Computed values

r2SCAN run on As4BaMn3Sr in Amm2 finished: ρ_calc = 5.38 g/cm3, decomposition energy (negative if stable) = 14 meV atom⁻¹, atomization energy per atom = 3.74 eV atom⁻¹
PBE run on HfS2 in P63mc finished: volume = 26.7 Å3/atom
PBE run on B5Ti3Zn2 in R-3m finished: K_0 = 162 GPa
r2SCAN run on La2NiRuO6 in P21/c finished: volume = 12.3 Å3/atom; vs expt.: volume = 12.28 Å³/atom (diffraction)